{"formula": "GaAl2P3", "sg": "Cc", "xc": "r²SCAN", "volume [Å³ per atom]": 20.4}
{"formula": "Pb15MnS48", "sg": "No. 1", "xc": "r2SCAN+rVV10", "volume [Å³ per atom]": 25.5}
{"formula": "YFe6Ga6", "sg": "No. 71", "xc": "r²SCAN", "largest atomic moment [μB]": 2.47, "magnetisation [T]": 0.83, "size of the spin polarisation at Fermi level [%]": 46, "lead of parallel spins over the best other order [meV per magnetic atom]": 8, "experiment": "YFe6Ga6 (alloy, I4/mmm): ordered moment = 1.68 μB (for Fe, 15 K, neutron powder diffraction), saturation moment per atom = 0.6615 μB (magnetization)"}
{"formula": "Ca26MnF54", "sg": "No. 225", "xc": "r²SCAN", "remark": "the magnetic order is undecided", "largest atomic moment [μB]": 4.43, "magnetisation [T]": 0.05}
{"formula": "(10-11) Pd3Se2 surface", "sg": "No. 155", "xc": "r²SCAN", "adsorption energy of C by r2SCAN [eV]": 3.508, "adsorption energy of CH3 by r2SCAN [eV]": 1.00, "adsorption energy of C less that of CH3 by r2SCAN [eV]": 2.51}
{"formula": "(001) Hf3SnO8 surface", "sg": "No. 3", "case": "against: GaAs", "xc": "band alignment (HSE06, as a correction to r2SCAN)", "barrier for electrons from GaAs by HSE06 [eV]": 1.10, "barrier for holes from GaAs by HSE06 [eV]": 3.05, "limiting barrier from GaAs by HSE06 [eV]": 1.10}
{"formula": "K2Mo3O10", "sg": "No. 15", "xc": "r²SCAN", "net magnetic moment [μB per atom]": 0.00}
{"formula": "Er3InSe2", "sg": "No. 71", "xc": "r²SCAN", "remark": "4f moments left out", "net magnetic moment [μB per atom]": 0.00}
{"formula": "Zr5C3Sb2", "sg": "No. 166", "xc": "r²SCAN", "formation energy [eV per atom]": -0.93}
{"formula": "Th2Pd2Sb", "sg": "No. 127", "xc": "r²SCAN", "shear modulus [GPa]": 32, "Young's modulus [GPa]": 86}
{"formula": "hexagonal GeSb4Te7", "sg": "No. 164", "case": "substitutional boron impurity at the germanium site (BGe)", "xc": "a hydrogen-like model (on r2SCAN+rVV10's band mass)", "remark": "a hydrogen-like estimate", "defect's donor level by HSE06, below the conduction-band bottom [eV]": 0.00, "defect's deepest level by HSE06, from the nearer band edge [eV]": 0.00}
{"formula": "(111) CaPt3 surface", "sg": "No. 221", "xc": "the study of adsorption in HSE06+D4 (starting from r2SCAN's structures)", "adsorption energy of H by HSE06+D4 [eV]": -1.047, "adsorption energy of CO by HSE06+D4 [eV]": -2.61, "adsorption energy of H less that of CO by HSE06+D4 [eV]": 1.57}